Simulation summary

Compound; Space group; System; Method; Remark; Formation energy from the elements [eV/atom]; expt.
HfSeTe; P3m1, trigonal; nanosheet, layer count 1; PBE+D3(BJ); -; -0.95; -
Ge3Si5C4; Pm; -; PBEsol; doubtful: it includes the strain energy of another functional's geometry; 0.51; -
ordered MoS1.5Se0.5; P2_1/m, monoclinic; nanosheet, layer count 1; PET-MAD-S 1.6+D3(BJ) (machine-learned potential); -; -0.91; -
ordered W0.5Mo0.5S1.75Se0.25; Pm, monoclinic; -; PBE+D3(BJ); -; -0.93; -
TiWCr2C2; P4mm, tetragonal; -; PBEsol; -; -0.34; -
ordered Al0.625In0.125Ga0.25P0.75As0.25; P1, triclinic; -; r2SCAN; -; -0.60; -
TiCo; R-3m, rhombohedral; -; PET-OMat-S (machine-learned potential); -; -0.35; TiCo (Pm-3m): formation enthalpy = -82.6 kJ/mol (298 K, direct synthesis calorimetry)
TiB; Pnma; -; PBEsol; -; -0.88; formation enthalpy = -160.25 kJ/mol (298 K)